vdW-DF3-opt1 run on BNbO4 (I-4, #82) finished: lowest ω_opt(Γ) (< 0 if imaginary) = 46.73 cm⁻¹
PET-OMAD-S (machine-learned potential) run on PtY2Zn (Amm2, #38) finished: Voigt–Reuss–Hill shear modulus = 19.00 GPa, Young's modulus (Voigt–Reuss–Hill average) = 52.80 GPa, polycrystalline Poisson's ratio ν (Hill average) = 0.390, polycrystalline P-wave velocity = 3.550 km s⁻¹, transverse acoustic velocity vT in polycrystalline form = 1.510 km s⁻¹, elastic Debye temperature θD = 181.8 K
r2SCAN+rVV10 run on SnF2 (C2/m) finished: average distance from the F site to its first coordination shell = 2.396 Å
HSE06 run on tetragonal SiS2 (I-42d), +0.8% biaxial strain in the (001) plane finished: calculated bandgap = 4.26 eV
MACE-MPA-0 (machine-learned potential) run on YCoZnAl2 (I4mm) (remark: doubtful: it relaxed to a cell whose proportions differ from the given one's by over 8%) finished: incompressibility = 87 GPa
HSE06 run on BiCa4ISe2 (I4/mmm, #139) finished: volume = 30.5 Å^3/atom
HSE06 run on AgO3SVZn (P1, #1) finished: calculated bandgap = 3.13 eV
r2SCAN+D3(BJ)+SOC run on ordered Hg0.5Cd0.5Se (Cm, #8), at the lattice parameters of HgCdS2 finished: calculated bandgap = 0.69 eV
r2SCAN run on Ba2CdB2O6 (C2/m), +2% uniaxial strain along [010] finished: static relative permittivity = 12.5
PBEsol run on CuNb2Sb3 (P-4m2, #115) finished: volume = 19.3 Å^3/atom
PBEsol run on Bi2GeO5 (Cmc21, #36) finished: volume = 14.4 Å^3/atom [lab value: volume = 14.46 Å³/atom (diffraction)]
r2SCAN run on In2RbSe4Tl (P-6m2, #187), +2% equibiaxial strain in (10-10), other strain components zero finished: energy relative to the unstrained structure = 6.345 meV atom⁻¹, mean biaxial stress (tension positive) = 1.725 GPa
LDA run on AlCHfNb (P63mc, #186) finished: volume = 14.9 Å^3/atom
RS-DDH run on AlBeInSe4 (I-4, #82) finished: calculated lowest direct bandgap = 2.771 eV
PBEsol run on ordered ZrSi0.25Ge0.75 (Pm, #6) finished: formation enthalpy = -0.93 eV/atom
optB88-vdW run on NZnZr2 (R-3m, #166) finished: calculated bandgap = 0.00 eV
HSE06 run on BaCaCl2SiSr (Imm2, #44) finished: mixing energy relative to Ba2SrSiCl2 and SrCa2SiCl2 in the Immm structure = 12.20 meV atom⁻¹
PBEsol run on MgCdO2 (R-3m) finished: calculated bandgap = 1.36 eV
r2SCAN run on strontium dioxide (C2/c, #15) (remark: doubtful: two programs disagree under PBEsol) finished: Tr(κL)/3 at room temperature = 4.146 W/(m·K), mean κ_lat of the monoisotopic crystal at room temperature = 4.152 W/(m·K)
HSE03+SOC run on HfS6Ti2 (P-31m, #162), at the lattice parameters of HfNb2S6 finished: calculated lowest direct bandgap = 1.327 eV
PBEsol run on Al7N4Sb3 (R3m, #160) finished: lowest ω_opt(Γ) (< 0 if imaginary) = -38.86 cm⁻¹
r2SCAN run on ordered Mg0.125Zn0.875O (P3m1, #156), +3% equibiaxial strain in (0001), other strain components zero finished: static relative permittivity = 9.7
r2SCAN run on AsB3O6 (C2) (remark: doubtful: two programs disagree under PBEsol) finished: unit-cell parameter a = 6.992 Å, b lattice parameter = 5.069 Å
GFN1-xTB (tight binding) run on In2Ga2BAs5 (I-4m2) finished: lowest ω_opt(Γ) (< 0 if imaginary) = -31.64 cm⁻¹